Simulation summary

Within DFT (LDA), Pb4Sn3Se7 in R-3m (-2% biaxial strain in the (0001) plane) is found to have a mean atomic volume of 26 A^3/atom.

Ba3Sn2 in P43212 (-0.5% uniaxial strain along [001]) was studied in MACE-MPA-0 (machine-learned potential), where its mean atomic volume equals 40 A^3/atom.

TiVZn6 in P4/mmm (+1% uniaxial strain along [110]) was studied in DFT (r2SCAN), where its mean atomic volume equals 14 A^3/atom.

Within SevenNet-l3i5 (machine-learned potential), TiSe in P63/mmc (+1.2% biaxial strain in the (0001) plane) is found to have a mean atomic volume of 17 A^3/atom. Experimentally, unstrained TiSe (P63/mmc) has a volume of 17.06 Å³/atom (diffraction).

Ga3NAs2 in P3m1 (+0.5% uniaxial strain along [0001]) was studied in MACE-MPA-0 (machine-learned potential), where its mean atomic volume equals 20 A^3/atom.

Within DFT-PBE, Li2TaSbO6 in R-3 is found to have a mean atomic volume of 11 A^3/atom.

Be3InPAs2 in P-6m2 was studied in DFT-PBE, where its mean atomic volume equals 17 A^3/atom.

LiBeP in P4/nmm was studied in DFT (r2SCAN), where its mean atomic volume equals 13 A^3/atom. Experimentally, it has a volume of 13.15 Å³/atom (diffraction).